We ran GW (G0W0 from PBEsol) on GaLiCs2H4F2 (space group No. 12) and found that its theoretical band gap is 4.7 eV.

We ran HSE06@PBE on the (010) surface of Ta2O5 (space group Pmmn) (19.5 Å film) and found that its theoretical band gap is 2.8 eV. Experimentally, bulk Ta2O5 (phase not stated) has a band gap of 4.2 eV (300 K).

When a two-dimensional crystal of BiGa2SbTe6 is calculated with GLLB-SC, the theoretical band gap is 1.1 eV.

We ran HSE06 hybrid DFT on a two-dimensional crystal of AgScP2S6 (space group No. 163) (2-layer stack) and found that its theoretical band gap is 3.1 eV.

We ran rev-vdW-DF2 on the (100) surface of WCrSi4 (space group C2/m) (11.5 Å film) (remark: doubtful) and found that its theoretical band gap is 0.0 eV.

When the rutile germanium dioxide (100) surface (8.8 Å thin film) is calculated with HSE06@PBE, the theoretical band gap is 3.9 eV. When bulk GeO2 (rutile, P42/mnm) is measured, the band gap is 4.68 eV.

We ran DFT (PBE) on a (111)-oriented film of FeNi3 (roughly 8 Å in thickness, outermost Ni sites occupied by Pt) and found that its theoretical band gap is 0.0 eV.

When the CuPt-ordered Ga0.5Al0.5As (11-20) surface (8.1 Å thin film) is calculated with HSEsol, the theoretical band gap is 1.7 eV.

When the (100) surface of rutile TiO2 (space group P42/mnm) (4.6 Å film) is calculated with r2SCAN meta-GGA, the theoretical band gap is 3.7 eV. In experiments on bulk TiO2 (rutile, P42/mnm), the band gap is 3.0 eV.

When the (11-20) face of Ca2NCl (calcium nitride chloride) (space group No. 164) (3.6 Å thin film) is calculated with HSE06@PBE, the theoretical band gap is 1.8 eV.

We ran rev-vdW-DF2 on a two-dimensional crystal of molybdite (molybdenum trioxide) (2-layer stack) and found that its theoretical band gap is 1.7 eV. When bulk MoO3 (orthorhombic alpha-MoO3, Pnma) is measured, the band gap is 3.2 eV.

When MoOS (space group F-43m) is calculated with DFT (PBE), the theoretical band gap is 0.3 eV.

When the β-tin telluride (001) surface (12.6 Å thin film) is calculated with DFT (PBE), the theoretical band gap is 0.4 eV. When bulk SnTe (Fm-3m) is measured, the band gap is 0.2 eV.

We ran r2SCAN+D3(BJ) on α-bismuth telluride and found that its theoretical band gap is 0.7 eV. When Bi2Te3 (R-3m) is measured, the band gap is 0.13 eV (trigonal).

We ran AM05 on NaAgGeS3 (space group P21) and found that its theoretical band gap is 1.5 eV.

We ran DFT (PBE) on Na5InSe4 (space group P21/m) and found that its theoretical band gap is 1.5 eV.

When the ordered Sc0.25Al0.75N (010) surface (space group No. 8) (6.4 Å thin film) is calculated with DFT (PBEsol), the theoretical band gap is 2.5 eV.

We ran DFT (PBEsol) on the PtNi (11-20) surface (space group No. 187) (5.4 Å thin film) and found that its theoretical band gap is 0.0 eV. Experimentally, bulk Pt0.5Ni0.5 (alloy, disordered fcc, Fm-3m) has a band gap of 0 eV (a metal, no gap).

We ran DFT (PBEsol) on the HfSnS3 (010) surface (space group No. 62) (3.7 Å thin film) and found that its theoretical band gap is 2.0 eV.

When the Nb2TaCN2 (001) surface (space group No. 71) (14.0 Å thin film) is calculated with DFT-LDA, the theoretical band gap is 0.0 eV.

We ran DFT (PBE) on the (110) face of Rb2SiF6 (rubidium hexafluorosilicate) (space group No. 225) (12.2 Å thin film) and found that its theoretical band gap is 6.4 eV.

When Nb2O5 (space group P2/m) is calculated with DFT (PBEsol), the theoretical band gap is 1.5 eV. In experiments on it, the band gap is 3.1 eV (monoclinic, powder, diffuse reflectance spectroscopy).

When ThSi2-type BaGe2 (space group I41/amd) is calculated with r2SCAN meta-GGA, the theoretical band gap is 0.0 eV. In the lab, BaGe2 (orthorhombic, Pnma) shows a band gap of 1.0 eV.

We ran DFT-LDA on SrTiO3 (strontium titanate) (space group No. 99) and found that its theoretical band gap is 1.8 eV. In experiments on SrTiO3 (perovskite), the band gap is 3.2 eV (n-type anode, band-gap light photon energy).